First-principles data

| Compound | Space group | expt. | Functional | V/N [A^3/atom] |
|---|---|---|---|---|
| Ta₅Ga₃C | P6₃/mcm | - | r2SCAN | 15 |
| Si₈C₅N₄ | P31m | - | PBE | 11 |
| W₇Co₄B₇Te₂ | Cm | - | r2SCAN+rVV10 | 12 |
| InCl | Fm-3m | InCl (P213): volume 29.56 Å³/atom (diffraction) | r2SCAN | 33 |
| CrMoCl₆ | P3̄1m | - | r2SCAN+U+rVV10 | 25 |
| CaEu₂Cl₂F₄ | I4/mmm | - | r2SCAN | 17 |
| Rb2MnBr4 | I4/mmm | - | r2SCAN+rVV10 | 34 |
| K2NiF4-type K₂CoF₄ | I4/mmm | - | r2SCAN+rVV10 | 15 |
| Li₅Zn₂P₃ | Imm2 | - | LAK | 15 |
| LiCuCr2S4 | Imma | - | r2SCAN | 16 |
| Cs2ZrBiAs | C2/m | - | r2SCAN | 45 |
| NaLiMn₂O₆ | C2/c | - | r2SCAN+U | 12 |